DFT results

| Compound | Space group | Case | experimental value | Method | Remark | Result |
|---|---|---|---|---|---|---|
| WNbS₄ | #187 | neutral W-site vacancy, supercell of 24 atoms | - | DFT (LDA) | - | density of states within about 0.4 eV of the Fermi level 0.664 states/eV per atom |
| LaSeS | Cm | - | - | DFT-PBEsol | - | volume 26.9 Å³/atom |
| Cs₂PdSb₂(0 1 0) slab | #63 | 22.6-Å-thick slab | - | hybrid DFT (HSE06) | - | surface energy 0.14 J/m2 |
| AuSn(0 0 1) slab | #62 | 11.1-Å-thick slab | - | hybrid DFT (HSE06) | doubtful: it includes the strain energy of another functional's geometry | surface energy 0.61 J/m2 |
| double perovskite Ba₂MgTeO₆ | - | Sc on the Ba site, site fraction 1/8 | - | DFT-PBEsol | - | substitution energy 1.61 eV |
| Cs₅CuSb₂(112̄0) slab | #166 | 12.7-Å-thick slab | - | DFT (r2SCAN) | - | electron affinity 1.36 eV |
| ordered K₀.₅Li₀.₅CuBr₂(0 0 1) slab | #23 | 4.2-Å-thick slab | - | PBEsol+D3(BJ) | - | ionization energy 5.46 eV |
| ZnBi₂MnO₆ | #146 | neutral Bi-site vacancy (site 2 of 2), 30-atom cell, μ_i = μ_i(pure element) | - | r2SCAN+rVV10 | - | formation energy 5.96 eV |
| ordered Zr₁.₅Ti₁.₅Au | #25 | neutral Ti-on-Zr antisite defect (site 1 of 2), 32-atom cell, μ_i = μ_i(pure element) | - | hybrid DFT (HSE06) | doubtful: it includes the strain energy of another functional's geometry | formation energy 0.11 eV |
| Ti₂TaP | #63 | - | - | DFT-PBEsol | - | density of states within about 0.4 eV of the Fermi level 0.692 states/eV per atom; shear modulus (Hill average) 96.52 GPa; Young's modulus (Hill average) 246.9 GPa; Poisson's ratio (Hill average) 0.279; longitudinal speed of sound in a polycrystal 6.098 km/s; transverse speed of sound in a polycrystal 3.377 km/s |
| FeCo₅Zn₂(1 0 0) slab | #139 | 7.9-Å-thick slab | - | hybrid DFT (HSE06) | doubtful: it includes the strain energy of another functional's geometry | surface energy 1.73 J/m2 |
| Hf₃ZrO | #1 | - | - | DFT (r2SCAN) | - | density of states within about 0.4 eV of the Fermi level 0.562 states/eV per atom |
| Zr₂MoAu(1 1 0) slab | #123 | 9.6-Å-thick slab | - | r2SCAN+SOC | - | density of states within about 0.2 eV of the Fermi level 0.841 states/eV per atom |
| Mo₃Ir | #223 | Mg on the Ir site, site fraction 1/8 | - | DFT (r2SCAN) | - | lattice constant a 4.972 Å; mean distance from the doped site to its 12 nearest neighbours 2.782 Å; change in volume per atom 0.276 % |
| RbNbCl₆ | #166 | I on the Cl site, site fraction 1/24 | - | DFT-PBEsol | - | substitution energy 1.01 eV |
| Pd2Ni6N | Fm-3m | (111) surface, 8.4 Å film | - | DFT (r2SCAN) | - | surface energy 1.91 J/m2 |
| Sr4MgZnSb4 | Cm | - | - | hybrid DFT (HSE06) | - | mean distance from Sb to its 2 nearest neighbours 2.875 Å |
| WMoS2Se2 | P-6m2 | Cr substituting for W (next to 6 S), 1 in 6 | - | MS-B86bl | - | calculated gap between filled and empty levels 0.000 eV |
| tetragonal Cr₂B(1 0 1) slab | - | 6.5-Å-thick slab | Cr2B (phase not stated): work function = 2.58 eV (298 K) | DFT-PBEsol | - | work function 4.34 eV |
| α-PbO2-type SnO₂ | #60 | - | SnO2 (Pbcn): band gap = 3.74 eV (film, optical transmission) | TASK | - | calculated widest gap near the Fermi level 3.008 eV; calculated gap between filled and empty levels 3.008 eV |
| beta-PtO₂(0 0 1) slab | - | 7.9-Å-thick slab | - | DFT-PBEsol | - | surface energy 2.51 J/m2 |
| CaPt₂Zn | #12 | neutral Zn-site vacancy (site 1 of 2), 36-atom cell, μ_i = μ_i(pure element) | - | DFT-PBEsol | doubtful: it relaxed to a cell whose proportions differ from the given one's by over 8% | formation energy 2.10 eV |
| Nb6NiCu | I4/mmm | (100) surface, 9.3 Å film | - | HISS | - | work function 4.38 eV |
| HfCoSi | #62 | W on the Hf site, site fraction 1/8 | - | r2SCAN+SOC | doubtful: it includes the strain energy of another functional's geometry | substitution energy 1.30 eV |